Calculated properties

| Crystal | Symmetry | experiment | Functional | Remark | Result |
|---|---|---|---|---|---|
| LiCaAlF6 | P-31c | - | r2SCAN meta-GGA | - | elastic modulus C33 112 GPa; elastic modulus C44 53.7 GPa; elastic modulus C66 39.2 GPa |
| CsHoZnTe3 | Cmcm | band gap = 2.12 eV (approximate value) | RPBE | 4f levels left out | calculated smallest direct band-gap energy E_g,dir 1.54 eV |
| OsSe2 | Pa-3 | formation enthalpy = -120.1 kJ/mol, or -0.4149 eV/atom (cubic, 298 K) | r²SCAN-L | - | formation enthalpy -0.21 eV atom⁻¹ |
| monazite europium(III) phosphate | - | volume = 11.73 Å³/atom (diffraction) | rVV10 | - | mean atomic volume 12.3 Å³/atom |